Computed values

PbSi4CGe4 (space group R3m); rev-vdW-DF2; density of states N(E) averaged over approximately E_F ± 0.2 eV 0.237 states/eV per atom
TlCrS2 (space group R3m); PBE; V/N 22.0 Å3/atom; vs measured: volume = 19.80 Å³/atom (diffraction)
Sc4Al3N7 (space group Immm), -1.2% (001) biaxial strain; MACE-MPA-0 (machine-learned potential); strain energy per atom 4.701 meV per atom; half-trace of the in-plane stress tensor (compression negative) -6.217 GPa
ScIn3 (space group Pm-3m), on the lattice of LaIn3; CHGNet 0.3.0 (machine-learned potential); bulk modulus B 20 GPa